DFT results

formula, symmetry, system, functional, remark, result, experiment
Na2BiInTe4, P2/m, -, SevenNet-0 (machine-learned potential), -, formation energy -0.58 eV atom⁻¹, -
SrCo2P2, P3221, on the lattice of SrIr2P2, SevenNet-l3i5 (machine-learned potential), without LO-TO splitting, highest optical phonon frequency at Γ 291 cm-1, -
Cd₂ZnTe₃, Cmc2₁, -, vdW-DF2, -, reciprocal of the direction-averaged inverse hole effective mass 0.147 m_e, -
Mg₃BN₃ (magnesium boronitride), P6₃/m, -, r²SCAN, -, volume 10.0 Å^3/atom, Mg3BN3 (P63/mmc): volume 12.46 Å³/atom (diffraction)
HgBr (mercury monobromide), I4/mmm, -, r2SCAN+D3(BJ), -, softest optical mode frequency at q = 0 (negative if unstable) 35.93 cm-1, -
KICl₂ (potassium iododichloride), P6₃/mmc, -, DFT-LDA, -, volume 36.8 Å^3/atom, KICl2 (P21/c): volume 33.47 Å³/atom (diffraction)
Ir₄Cu₃, R3, at 20 GPa, DFT-LDA, -, DOS within ~0.2 eV of EF 0.894 states/eV per atom, -
Ba₂Cu₂STeSe, Cm, +2% biaxial strain in the (001) plane, HSE, -, longest Ba bond length in the first coordination shell 3.067 Å; lattice strain Δd/d0 of the (001) planes -2.150 %, -
ordered MgSe₀.₂S₀.₄Te₀.₄, Imm2, -, PBEsol+D3(BJ), -, volume 26.9 Å^3/atom, -
ErZrTi2P2, I4mm, -, PET-OMat-S (machine-learned potential), -, elastic constant C44 85.41 GPa; Poisson's ratio νH in the Hill approximation 0.238; longitudinal wave velocity of the polycrystalline aggregate 5.812 km s⁻¹; S-wave velocity of the polycrystalline material 3.406 km s⁻¹; elastic Debye temperature θD 433.7 K, -
ordered Mg₀.₂₅Zn₀.₇₅S₀.₅Te₀.₅, C2, -, GGA-PBEsol, -, low-frequency dielectric constant 10.0, -
Au2Al2Se3S, Pm, -, rVV10, without LO-TO splitting, highest optical phonon frequency at Γ 438 cm-1, -
ordered Sn₀.₅Ge₀.₅, Imm2, -, PET-OMAD-S (machine-learned potential), "metallic, and in good metals electrons carry most of the heat; the lattice part leaves out scattering by electrons, so may be too high", Tr(κL)/3 at 300 K 11.56 W m-1 K-1; average lattice thermal conductivity of the isotopically pure crystal at 300 K 12.13 W m-1 K-1, -
Sn2In2Te5, Cm, -, r²SCAN, -, formation energy -0.29 eV atom⁻¹, -
La₃Ga₂, I4/mmm, +3% biaxial strain in the (001) plane, WC, doubtful, strain energy Es 7.451 meV per atom, -
MgLuAlO₄, Imma, -, MACE-MPA-0 (machine-learned potential), -, incompressibility 152 GPa, -